Computed values

Compound & Symmetry & Case & Method & Remark & Result & experiment \\
\hline
orthorhombic ordered Hf$_{0.5}$Ti$_{0.5}$Si & Cmmm, no. 65 & - & WC & doubtful & average DOS within approximately ±0.2 eV of the Fermi level 0.464 states/eV per atom & - \\
orthorhombic Al$_{2}$Br$_{3}$Cl$_{3}$Cs$_{2}$ & Fmm2, no. 42 & - & DFT-LDA & - & calculated direct gap E$_{g}$,dir 1.813 eV & - \\
tetragonal AgORb & I4/mmm, no. 139 & - & DFT (PBE) & - & lattice parameter a 10.20 angstrom; lattice constant c 5.906 angstrom; density ρ 4.524 g/cm3; mean nearest-neighbour (NN) spacing 2.341 angstrom & a = 10.025, c = 5.67 Å \\
zinc-blende Sn$_{0.5}$Ge$_{0.5}$ & - & - & r2SCAN+rVV10 & - & ΔE$_{f}$ 0.0 eV atom⁻¹ & - \\
monoclinic ordered Cd$_{0.75}$Zn$_{0.25}$Te & Cm, no. 8 & under biaxial strain of +3% in the (001) plane & PET-OMAD-S (machine-learned potential) & - & V/N 33 Å^3/atom & - \\
B6N5P & R3 & -2.4% biaxial strain in the (0001) plane & DFT (PBEsol) & - & strain perpendicular to the (0001) plane 0.414 % & - \\
rhombohedral Mn$_{2}$NbO$_{6}$Ru & R3, no. 146 & - & r2SCAN+rVV10 & not the ground state; doubtful & calculated E$_{gap}$ 0.0 eV & - \\
GeSSeSn & - & 2D form & DFT (PBE) & doubtful & electron affinity χ 4.0 eV & - \\
rhombohedral BiSSbTe$_{2}$ & R3m, no. 160 & - & LDA (VWN) & - & direction-averaged hole mass m$_{h}$ (harmonic mean) 0.187 m0 & - \\
anatase-type ZrO2 & I41/amd & -1% biaxial strain in the (001) plane & r2SCAN meta-GGA & - & V/N 14 Å^3/atom & unstrained ZrO2 (P21/c): volume = 11.73 Å³/atom (298 K, diffraction) \\
orthorhombic AgH$_{2}$LiO$_{2}$ & Pma2, no. 28 & pressurized to 6 GPa & PW91 & doubtful & calculated E$_{gap}$ 0.8 eV & - \\
hexagonal PSbScTa & P$\bar{6}$m2, no. 187 & - & PET-OMat-S (machine-learned potential) & - & isotropic shear modulus μ (Hill approximation) 42.90 GPa; E$_{VRH}$ 113.7 GPa; c$_{11}$ 140.4 GPa; c$_{12}$ 87.53 GPa; c$_{13}$ 92.44 GPa; c$_{33}$ 151.7 GPa & - \\
trigonal CdSeTeZn & P3m1, no. 156 & under biaxial strain of +0.5% in the (0001) plane & DFT (PBEsol) & - & lowest ω$_{opt}$(Γ) (< 0 if imaginary) 34.68 cm⁻¹ & - \\
hexagonal ordered W$_{0.25}$Mo$_{0.75}$N & P$\bar{6}$m2, no. 187 & - & MS2 & - & V/N 10 Å^3/atom & - \\
tetragonal AgHgNaO$_{2}$ & I4mm, no. 107 & pressurized to 7.5 GPa & DFT (PBEsol) & - & lattice parameter a 3.260 angstrom; lattice constant c 13.12 angstrom; density ρ 8.662 g/cm3; mean nearest-neighbour (NN) spacing 2.116 angstrom; change in cell volume -8.770 % & - \\
orthorhombic titanium monosilicide (TiSi) & Cmmm, no. 65 & under biaxial strain of +0.5% in the (010) plane & DFT (PBEsol) & - & lowest ω$_{opt}$(Γ) (< 0 if imaginary) 151.5 cm⁻¹ & - \\
orthorhombic SiCN$_{2}$H$_{5}$BrCl$_{2}$ & Pmm2, no. 25 & pressurized to 0.5 GPa & rev-vdW-DF2 & - & V/N 15 Å^3/atom & - \\
orthorhombic GeHf$_{2}$O$_{8}$Sn & Cmmm, no. 65 & under biaxial strain of -0.75% in the (010) plane & DFT (PBEsol) & - & electron band mass 0.35 m0 & - \\
monoclinic Al$_{4}$Pt & C2/m, no. 12 & pressurized to 10 GPa & DFT (PBE) & - & V/N 15 Å^3/atom & - \\
trigonal IMnPZn & P3m1, no. 156 & - & PET-OMat-S (machine-learned potential) & not the ground state; without LO-TO splitting & highest optical phonon frequency at Γ 245 cm⁻¹ & - \\
HfNbO4 & P21/c & - & MACE-MPA-0 (machine-learned potential) & - & isotropic shear modulus μ (Hill approximation) 72.76 GPa; E$_{VRH}$ 195.3 GPa; Hill-averaged Poisson ratio 0.342; longitudinal sound velocity v$_{l}$ (polycrystalline) 6.402 km/s; polycrystalline shear wave velocity 3.135 km/s; Θ$_{D}$ (elastic) 451.2 K & - \\
orthorhombic FeNi$_{2}$Pt & Pmmm, no. 47 & under biaxial strain of +1.6% in the (001) plane & r2SCAN meta-GGA & - & average DOS within approximately ±0.2 eV of the Fermi level 0.821 states/eV per atom; mean carrier speed at the Fermi energy 3.248 10⁵ m/s; near-E$_{F}$ spin polarization -63.44 %; largest atomic spin magnetic moment 3.171 μB & - \\
rhombohedral C$_{5}$Si$_{4}$Ti & R3m, no. 160 & under biaxial strain of +1% in the (0001) plane & DFT (PBEsol) & - & calculated E$_{gap}$ 1.0 eV & - \\
monoclinic ordered W$_{0.5}$Mo$_{0.5}$Te$_{2}$ & C2/m, no. 12 & under uniaxial strain of +1.6% in the [001] direction & rev-vdW-DF2 & - & V/N 26 Å^3/atom & - \\
rhombohedral chromia (Cr$_{2}$O$_{3}$) & R$\bar{3}$c, no. 167 & under biaxial strain of -2% in the (10$\bar{1}$0) plane & rigid-ion Morse (force field) & - & V/N 10 Å^3/atom & unstrained Cr2O3 (R-3c): volume = 9.62 Å³/atom (diffraction) \\
monoclinic cadmium metastannate (CdSnO$_{3}$) & C2/m, no. 12 & under biaxial strain of +1% in the (010) plane & DFT (PBEsol) & doubtful & direction-averaged hole mass m$_{h}$ (harmonic mean) 4.118 m0 & - \\
Pb2Ga & I4/mmm & - & SCAN & - & calculated E$_{gap}$ 0.0 eV & - \\
indium monoselenide (InSe) & - & 2D form & PBEsol+D3(BJ) & - & electron affinity χ 4.2 eV & - \\
rhombohedral C$_{3}$Cd$_{2}$Sn$_{2}$ & R3m, no. 160 & - & DFT (PBEsol) & - & V/N 17 Å^3/atom & - \\
Cd4SeSTe2 & Pm & +1.2% biaxial strain in the (001) plane & Stillinger-Weber (force field) & - & V/N 30 Å^3/atom & - \\
orthorhombic EuMn$_{2}$Zn$_{10}$ & Cmcm, no. 63 & - & PBE+U & - & largest atomic spin magnetic moment 6.720 μB & - \\
tetragonal HfO$_{9}$Pb$_{3}$Zr$_{2}$ & P4/mmm, no. 123 & - & SevenNet-l3i5 (machine-learned potential) & - & lowest ω$_{opt}$(Γ) (< 0 if imaginary) -130.2 cm⁻¹ & - \\